We ran DFT (r2SCAN) on dirhodium trisulfide (R-3) and found that its volume is 17.4 Å³/atom. In experiments on Rh2S3 (Pbcn), the volume is 15.54 Å³/atom (diffraction).